Computed values

GdFeO3-type YVO$_{3}$ was studied in r²SCAN+rVV10 (remark: the magnetic order is undecided), where its maximum magnetic moment on an individual atom equals 1.50 Bohr magnetons. In the lab, it shows an ordered moment of 1.72 μB (low-temperature perovskite phase (below 75 K), single crystal, for V, neutron diffraction magnetic refinement).